Simulation summary

Within PBE, PtCoNi2 intermetallic (R3m, #160) (on the lattice of PtPdNi2) is found to have a calculated bandgap of 0.00 eV.
Ni2Cu2In3Sn intermetallic (Pmm2, #25) was studied in PBE, where its calculated bandgap equals 0.00 eV.
Within PBEsol, Mg4SSeTe2 (Cm, #8) (remark: doubtful) is found to have a direction-averaged hole mass mh (harmonic mean) of 0.424 m_0.
wurtzite boron nitride (+1% uniaxial strain along [0001]) was studied in non-SCC DFTB (tight binding), where its average volume per atom equals 6.4 Å³/atom. In experiments on unstrained BN (F-43m), the volume is 5.91 Å³/atom (diffraction).